First-principles data

Within DFT (r2SCAN), AlSc<sub>3</sub>GaN<sub>5</sub> (No. 160) is found to have a D<sub>calc</sub> of 4.835 g cm⁻³, an average nearest-neighbor distance ⟨d<sub>NN</sub>⟩ of 2.166 Å, a cell length a of 3.089 Å, a c of 37.61 Å and an average distance from the Al site to its 6 nearest neighbors of 2.110 Å.

Within DFT (r2SCAN), AuCrO2 (Cmcm) is found to have an electron effective mass m* of 0.85 m_e.

Rb<sub>2</sub>PbZnF<sub>6</sub> (No. 225) was studied in DFT (r2SCAN), where its mean atomic volume equals 17.4 Å^3/atom.

Within DFT (r2SCAN), HfZr<sub>3</sub>O<sub>8</sub> (No. 1) is found to have a D<sub>calc</sub> of 7.088 g cm⁻³, an average nearest-neighbor distance ⟨d<sub>NN</sub>⟩ of 2.066 Å, a cell length a of 5.062 Å, a b of 5.089 Å, a c of 5.276 Å and an average distance d<sub>avg</sub> from Hf to the 7 nearest atoms of 2.150 Å.

Sr<sub>2</sub>TiO<sub>4</sub> (No. 55) was studied in DFT (LDA) (remark: doubtful: it includes the strain energy of another functional's geometry), where its enthalpy of formation equals -3.46 eV atom⁻¹. Experimentally, Sr2TiO4 (I4/mmm) has a formation enthalpy of -2288 kJ/mol (298 K, Kubaschewski's thermochemical tables).

Ti<sub>2</sub>Pt<sub>2</sub>AlSb (No. 122) was studied in PBEsol+DMFT, where its largest local d moment surviving at long times in the paramagnet equals 0.056 μ_B and its maximum instantaneous local moment of a d shell equals 1.593 μ_B.

Within DFT-PBEsol, Sc2Co5NiB4 (Cmmm) is found to have a bulk modulus of 240 GPa.

Within hybrid DFT (HSE06), Ta<sub>2</sub>W (No. 139) is found to have a density of states within about 0.2 eV of the Fermi energy of 0.715 states/eV per atom and a mean magnitude of the group velocity on the Fermi surface of 6.658 10⁵ m/s.